Simulation summary

[BEEF-vdW] monoclinic C₆Cl₄S₆Fe₂ (C2/m), at 2 GPa: calculated E_gap = 1.64 eV
[evGW@r²SCAN] RbCaH3 (Pm-3m), +1.6% biaxial strain in the (001) plane: calculated E_gap = 7.30 eV
[PBEsol] monoclinic magnesium cadmium mercury telluride Mg₂Cd₂HgTe₅ (Cm), (001) in-plane biaxial strain of -1%: calculated E_gap = 0.92 eV
[optB88-vdW] Ag (Im-3m): calculated E_gap = 0.00 eV [experiment: Ag (Fm-3m): band gap = 0 eV (a metal, no gap)]
[PBEsol] rhombohedral W₇Rh₆ intermetallic (R3̄m): calculated E_gap = 0.00 eV
[HSE06] Au5NiSb (P4/mmm): calculated E_gap = 0.00 eV
[HSE06] rhombohedral tantalum vanadium chromium nitride Ta₃VCrN₅ (R3m): calculated E_gap = 0.00 eV
[rSCAN] RuIn3 (P42/mnm): calculated E_gap = 0.34 eV
[M06-HF] triclinic Hg₂Ag₃CuSi₂S₈ (P1), at 1 GPa: calculated E_gap = 7.03 eV
[HSE06@PBE] rhombohedral Ca₂NCl (R3̄m), under +4.5% shear between [11̄00] and [112̄0]: calculated E_gap = 3.53 eV
[QSGW] Sr2HfPbO6 (R3): calculated E_gap = 5.24 eV
[rVV10] tetragonal MoFeSe₄Cl (P4/nmm): calculated E_gap = 0.00 eV
[GW (G0W0 from LDA)] trigonal ZnCd₂S₂Se (P3m1), at 1.5 GPa: calculated E_gap = 1.16 eV
[r²SCAN] tetragonal magnesium cadmium oxide MgCd₄O₅ (I4/m), under uniaxial strain of +2% in the [100] direction, other dimensions fixed: calculated E_gap = 0.38 eV
[PBEsol] Ca6In2O (Fm-3m), -1% biaxial strain in the (110) plane: calculated E_gap = 0.00 eV
[SOGGA11] monoclinic Ta₄Mo₃ intermetallic (C2/m), (001) in-plane biaxial strain of -0.5%: calculated E_gap = 0.00 eV
[HSE06] monoclinic SiSe₂ (P2₁/c), -2% axial strain in the [010] direction: calculated E_gap = 3.20 eV [experiment: unstrained SiSe2 (phase not stated): band gap = 2.4 eV]
[HSE06] hcp Cu, (0001) in-plane biaxial strain of +1.5%: calculated E_gap = 0.00 eV [experiment: unstrained Cu (phase not stated): band gap = 0 eV (a metal, no gap)]
[rSCAN] MgIrNiIn (F-43m): calculated E_gap = 0.00 eV
[r²SCAN-L] orthorhombic zirconium nickel oxide Zr₃NiO (Cmcm), (001) in-plane biaxial strain of -3%: calculated E_gap = 0.00 eV
[LDA] IrN2 (P21/c), -1% uniaxial strain along [010]: calculated E_gap = 0.31 eV
[LDA] GeC (P21/m), at 2.5 GPa: calculated E_gap = 0.00 eV
[r²SCAN] trigonal tantalum niobium chromium carbide Ta₃Nb₂CrC₆ (P3m1), -1.5% axial strain in the [11̄00] direction: calculated E_gap = 0.00 eV
[r²SCAN] monoclinic PbBa₂O₂S₂ (P2₁/m): calculated E_gap = 1.57 eV
[B1WC] triclinic C₃₂H₂₂CuN₈O₄S₄ (P1), at 4 GPa: calculated E_gap = 1.32 eV
[HSE06+D3] rhombohedral GeI₃ (R3̄), using the SiI₃ cell parameters: calculated E_gap = 2.87 eV
[GW (G0W0 from LDA)] Al3P2As (P3m1): calculated E_gap = 1.85 eV
[LDA] Se (C2221), +1% uniaxial strain along [100], other dimensions held: calculated E_gap = 0.66 eV [experiment: unstrained Se (trigonal): band gap = 1.8 eV (300 K, direct)]
[LDA] hexagonal PtAl intermetallic (P6₃/mmc): calculated E_gap = 0.00 eV [experiment: PtAl (P213): band gap = 0 eV (a metal, no gap)]
[HISS] hexagonal yttrium lead carbide Y₂PbC (P6₃/mmc): calculated E_gap = 0.00 eV
[LDA] tetragonal ZnScBi intermetallic (P4/nmm): calculated E_gap = 0.00 eV
[r²SCAN] rhombohedral PdCoSn₆ intermetallic (R3̄): calculated E_gap = 0.00 eV